Computed values

formula; space group; theory; volume [Å³ per atom]; expt.
B2 ScIr; Pm-3m, no. 221; r²SCAN; 16.7; volume = 16.48 Å³/atom (diffraction)